Computed values

- HfWNbC<sub>3</sub> in P-3m1, #164, under an applied pressure of 15 GPa: DFT (r2SCAN) density of electronic states g(E) within roughly 0.4 eV on either side of the Fermi level 0.314 states/eV per atom
- 211 MAX phase V<sub>2</sub>AlC: DFT (PBEsol) average volume per atom 11.8 A^3/atom
- Mg<sub>2</sub>NbO<sub>4</sub> in Imma, #74: MACE-MPA-0 (machine-learned potential) lowest zone-center optical phonon frequency (negative if imaginary) -142.8 1/cm
- ordered Ge<sub>0.2</sub>Si<sub>0.8</sub>C in P3m1, #156, cell parameters taken from SnSi<sub>4</sub>C<sub>5</sub>: GFN1-xTB (tight binding) theoretical band gap 2.20 eV
- Hf<sub>3</sub>S<sub>5</sub>Te, nanosheet: BLYP CBM depth below vacuum 4.68 eV
- Pb<sub>6</sub>SeTe<sub>5</sub> in C2/m, #12, (100) in-plane biaxial strain of +2.4%: GLLB-SC (remark: doubtful) direction-averaged hole mass m<sub>h</sub> (harmonic mean) 0.169 mₑ
- NbO<sub>2</sub> in C2/m, #12, +2.25% (001) biaxial strain, out-of-plane dimension fixed: DFT (PBE) (remark: doubtful: the average over energy may be far from the value at the Fermi level itself, and can even change the other way) density of electronic states g(E) within roughly 0.4 eV on either side of the Fermi level 0.318 states/eV per atom
- GeSi<sub>2</sub>N<sub>4</sub> in Cc, #9, under uniaxial strain of -0.8% in the [010] direction: DFT (PBE) strain energy 0.742 meV atom⁻¹, σ (uniaxial, tension positive) -2.744 GPa
- ordered Ge<sub>0.25</sub>Si<sub>0.75</sub> in P-4m2, #115, (100) in-plane biaxial strain of +3%: DFT (LDA) (remark: without LO-TO splitting) highest-frequency Γ mode without LO–TO splitting 481 1/cm; vs measured: Ge0.25Si0.75 (diamond-type random alloy, Fd-3m): highest zone-centre phonon 502 cm⁻¹ (film, 300 K, Raman scattering)
- Li<sub>3</sub>SeS<sub>2</sub> in P4/mmm, #123, under an applied pressure of 5 GPa: DFT (PBE) density of electronic states g(E) within roughly 0.2 eV on either side of the Fermi level 0.278 states/eV per atom
- Pt<sub>3</sub>PdSiGe<sub>3</sub> in Pm, #6: PET-OMat-S (machine-learned potential) (remark: without LO-TO splitting) highest-frequency Γ mode without LO–TO splitting 351 1/cm
- V6PN2 in P-31m: DFT (PBEsol) C<sub>33</sub> 320.9 GPa, C<sub>44</sub> 103.8 GPa